Benchmark for tetragonal adamantane (C10H16)

Volume
- lab: 7.38 Å³/atom (diffraction)
- calculated, r²SCAN+rVV10: 7.04 Å³/atom